Simulation summary

Ca2CdTe3 [Immm], on the lattice of Ca2MgTe3 by HSE06 → computed band gap Eg 1.7 eV
Hg2BiSbO6 [R-3, No. 148] by PET-OMat-S (machine-learned potential) → softest optical mode frequency at q = 0 (negative if unstable) 34.56 cm⁻¹
Pd6Ni2AuSn3 [C2/m] by r²SCAN → ΔEf -0.3 eV atom⁻¹
CaZrNb2O8 [I-4m2, No. 119], +1.5% shear, axes [110] and [001] by HSE06 → strong optical absorption onset E_onset at 10 μm⁻¹ 5.868 eV, spectral reflectance at 589 nm 11.01 %, 589 nm refractive index 1.993, k (589 nm) 0.000, 193 nm refractive index 2.766, k (193 nm) 0.484
C6H4BrPO2 [P1, No. 1], under 2 GPa by DD-r²SCANH → computed band gap Eg 4.5 eV
CaLa3Pt2Si2 [P1, No. 1] by PET-MAD-S 1.6 (machine-learned potential) → G_VRH 20.93 GPa, VRH-averaged elastic modulus E 56.71 GPa, highest zone-center phonon frequency of the computed cell 288.0 cm⁻¹, energy difference ΔE with respect to the Pm ordered configuration 0.371 meV/atom, Poisson's ratio (Voigt–Reuss–Hill average) 0.355, polycrystalline longitudinal sound velocity 3.541 km/s
Nb4W5Mo [P4/mmm, No. 123] by PBEsol → spectral reflectance at 589 nm 58.04 %, 193 nm refractive index 0.997, k (193 nm) 3.152
Co2NiGe3 [P4/mmm, No. 123] by PET-OMat-S (machine-learned potential) → ΔEf 0.0 eV atom⁻¹
TiNiPt2AlGa [Pmm2, No. 25], Pmm2 configuration, 50% heteroatomic pairs by PBEsol → ΔEf -0.7 eV atom⁻¹
TlNaBi2Ti4O12 [Amm2, No. 38] by LAK → computed band gap Eg 2.6 eV
Ti2FeN [R-3m, No. 166] by N12 → average DOS within approximately ±0.2 eV of the Fermi level 0.554 states/eV per atom, Fermi velocity averaged over the Fermi surface 2.764 10⁵ m/s, spin polarization near the Fermi level 8.36 %, highest spin magnetic moment among all atomic sites 0.821 μ_B
wolframite-type GaTaO4, -2% biaxial strain parallel to (010) by HSE06 → computed minimum direct energy gap 5.549 eV, E(ε) − E(0) 10.47 meV/atom, direction-averaged in-plane stress σip (positive for tension) -7.981 GPa
SnGe4Se5 [Immm, No. 71] by SOGGA → atomic volume 22 Å^3/atom
ZnSnGePAs [P1], -1% biaxial strain in the (001) plane by PBEsol → average DOS within approximately ±0.2 eV of the Fermi level 0.058 states/eV per atom, E(ε) − E(0) 1.784 meV/atom, direction-averaged in-plane stress σip (positive for tension) -1.336 GPa
Mg6SnSiNF [F-43m], -0.8% uniaxial strain along [111] by optB88-vdW → atomic volume 17 Å^3/atom
C14H8O2 [P21/c], at 1 GPa by HSE06+D3 → unit-cell edge length a 7.667 Å, unit-cell parameter b 3.791 Å, unit-cell edge length c 15.46 Å, ρ 1.575 g/cm3, mean nearest-neighbour (NN) spacing 1.156 Å, shortest O–neighbor distance in the first coordination shell 1.224 Å
NaIrS2 [P-3m1, No. 164] by PBEsol (remark: without LO-TO splitting) → highest optical phonon frequency at Γ 344 cm⁻¹
Ga2AlN2P [Imm2, No. 44], -0.5% biaxial strain parallel to (010) by r²SCAN → unit-cell edge length a 3.379 Å, unit-cell parameter b 10.16 Å, unit-cell edge length c 4.769 Å, ρ 4.572 g/cm3, mean nearest-neighbour (NN) spacing 1.987 Å, shortest Ga–neighbor distance in the first coordination shell 1.966 Å
N [Immm], at 3 GPa by DD-r²SCANH → computed minimum direct energy gap 13.39 eV [lab value: N2 (Pa-3): optical gap 8.5 eV (film, 6 K, VUV absorption)]
Ni [Fm-3m] by TPSS → average DOS within approximately ±0.2 eV of the Fermi level 1.529 states/eV per atom, Fermi velocity averaged over the Fermi surface 2.949 10⁵ m/s, spin polarization near the Fermi level -78.92 %, highest spin magnetic moment among all atomic sites 0.656 μ_B [lab value: ordered moment 0.62 μB (for Ni, neutron scattering)]
Rb2CaMgSb2 [P-4m2, No. 115], -0.5% uniaxial deformation along [001] by HSE06 → average Poisson strain 0.119 %
Ta3NbRu2 [P1] by r²SCAN → ρ 14.05 g/cm3, mean nearest-neighbour (NN) spacing 2.732 Å
FeMg6Ge2 [P-62m, No. 189] by r²SCAN (remark: doubtful: the run may have ended in a false, metastable or unconverged electronic or spin state; without LO-TO splitting) → highest optical phonon frequency at Γ 313 cm⁻¹
Sc3AuIn2 [P4/mmm, No. 123] by MACE-MPA-0 (machine-learned potential) → compression modulus 63 GPa